DFT results

When Sc2SbAsO6 (R3m) (+1.6% biaxial strain in the (10-10) plane) is calculated with GGA-PBEsol (remark: without LO-TO splitting), the ω_max(Γ) is 734 cm^-1.
We ran HSE06 hybrid DFT on Na2CaHfTe4 (P2/m) (-1.6% biaxial strain in the (001) plane) (remark: without LO-TO splitting) and found that its ω_max(Γ) is 216 cm^-1.
When Ga2AlPSb2 (P3m1) is calculated with PET-OMat-S (machine-learned potential) (remark: without LO-TO splitting), the ω_max(Γ) is 332 cm^-1.
We ran SevenNet-0 (machine-learned potential) on Ni6Zn2N (P4/mmm) (remark: without LO-TO splitting) and found that its ω_max(Γ) is 553 cm^-1.
When CsNdO2 (R-3m) (at 8 GPa) is calculated with SevenNet-0+D3(BJ) (machine-learned potential) (remark: without LO-TO splitting), the ω_max(Γ) is 465 cm^-1.
We ran GGA-PBEsol on Hf2ZrGa3Al6 (Fmmm) (at 2 GPa) (remark: without LO-TO splitting) and found that its ω_max(Γ) is 349 cm^-1.
We ran r2SCAN meta-GGA on ordered In2Se2.5S0.5 (Pm) (remark: without LO-TO splitting) and found that its ω_max(Γ) is 335 cm^-1.
When YLiSTe (R-3m) is calculated with HSE12 (remark: without LO-TO splitting), the ω_max(Γ) is 325 cm^-1.
We ran EAM (force field) on Ta7W (Cmmm) (remark: without LO-TO splitting) and found that its ω_max(Γ) is 165 cm^-1.
We ran r2SCAN meta-GGA on post-perovskite MgSiO3 (+1% uniaxial strain along [010]) (remark: without LO-TO splitting) and found that its ω_max(Γ) is 830 cm^-1. In the lab, unstrained MgSiO3 (R-3) shows a highest zone-centre phonon of 802 cm⁻¹ (powder, 293 K, Raman spectroscopy).
We ran SevenNet-0 (machine-learned potential) on Ba2InAuAs2 (P-6m2) (on the lattice of Ba2AgAuAs2) (remark: without LO-TO splitting) and found that its ω_max(Γ) is 168 cm^-1.
When β1-Cu3Al (Fm-3m) (+1% uniaxial strain along [001]) is calculated with PET-OMAD-S (machine-learned potential) (remark: without LO-TO splitting), the ω_max(Γ) is 290 cm^-1.